DFT results

Compound & Space group & System & Method & Remark & Result & measured \\
\hline
K2MgS2 & Ibam, no. 72 & - & r²SCAN & - & net magnetic moment μ 0.00 Bohr magnetons per atom & - \\
Ba4MgZnTe2O12 & R-3m & - & r2SCAN+rVV10 & - & bulk modulus B 135 GPa & - \\
CuSc7Zr8N16 & P-3m1, no. 164 & - & r²SCAN & - & E_form -1.95 eV per atom & - \\
GaAl3O6 & Ia-3 & neutral O vacancy, O-rich & r2SCANh & - & E_form 6.37 eV & - \\
Pd4Al & I4/m, no. 87 & - & r²SCAN & - & E_form -0.51 eV per atom & - \\
Sr4Nd4Ga3AlO16 & P1 & against: CdTe & G₀W₀@r2SCAN & 4f levels left out & calculated G0W0 band gap 6.00 eV & - \\
ScSbO4 & Pnc2, no. 30 & - & r2SCAN+rVV10 & - & shear modulus μ 86 GPa; Young's modulus 224 GPa & - \\
TaNbC2 & P63/mmc & no spin & r²SCAN & - & density 11.10 g/cm³; cohesive energy 8.00 eV per atom; density of states at the Fermi level 0.224 per eV per atom & - \\
XA-type Fe2CoSi & - & (110) facet, slab: large & BEEF-vdW, on RPBE's structures & - & BEEF-vdW hydrogen adsorption energy E_ads -0.61 eV; BEEF-vdW nitrogen adsorption energy E_ads -0.51 eV; difference in adsorption energies ΔE_ads(H) − ΔE_ads(N) at the BEEF-vdW level -0.10 eV & - \\
chalcopyrite LiInTe2 & I-42d, no. 122 & (100) facet & r2SCAN+rVV10 & perhaps lowered by a distortion & E_surf 0.52 J/m^2 & - \\
RhIr3GaGe3 & Pm, no. 6 & - & PBEsol & - & bulk modulus B 177 GPa & - \\
Gd2Th2UO10 & Immm, no. 71 & - & r²SCAN & - & largest local moment 6.87 μ_B; magnetisation μ0M 0.00 T; magnetic energy difference ΔE = E_other − EFM (lowest-energy other order) -1 meV per magnetic atom & - \\
Ba9In3O2 & P-3m1, no. 164 & - & r²SCAN & - & elongation of the equilibrium morphology 1.17; Wulff shape flatness 1; area fraction of the dominant facet family in the Wulff shape 31 %; weighted surface energy γ̄ (Wulff shape) 0.40 J/m^2; E_form (5 nm NP) -0.953 eV per atom; ECS sphericity 0.96 & - \\
ZrPt5Al & P4/mmm, no. 123 & (111) facet & PBEsol & - & E_surf 2.21 J/m^2 & - \\
SrGeO3 & P-1, no. 2 & - & HSEsol & - & mean atomic volume 15.9 A^3/atom & SrGeO3 (C2/c): volume 15.91 Å³/atom (293 K, diffraction) \\
Fe3CuAl4 & P1, no. 1 & - & r²SCAN & - & E_form -0.17 eV per atom & - \\
LiNiAlBr6 & P-1, no. 2 & - & r²SCAN & the magnetic order is undecided & net magnetic moment μ 0.22 Bohr magnetons per atom & - \\
PdAl & P213, no. 198 & (100) facet & r²SCAN & - & vacuum work function 4.38 eV & - \\
RbCu2Al3O6 & R-3m, no. 166 & - & r²SCAN & - & shear modulus μ 84 GPa; Young's modulus 215 GPa & - \\
PrNiRhAs2 & P4/nmm, no. 129 & (112) facet & RPBE & - & H adsorption energy (RPBE) -0.40 eV; RPBE adsorption energy of OH -0.45 eV; RPBE ΔΔE_ads (H − OH) 0.05 eV & - \\
AgS3 & C2, no. 5 & - & r2SCAN+rVV10 & - & net magnetic moment μ 0.00 Bohr magnetons per atom & - \\
RbTaNb2O8 & Cmc21 & - & r2SCAN+rVV10 & - & net magnetic moment μ 0.00 Bohr magnetons per atom & - \\
InW2N3 & P-6m2, no. 187 & - & r²SCAN & - & shear modulus μ 117 GPa; Young's modulus 302 GPa & - \\
MgVO2 & Fd-3m, no. 227 & - & r2SCAN+U & - & net magnetic moment μ 0.00 Bohr magnetons per atom & - \\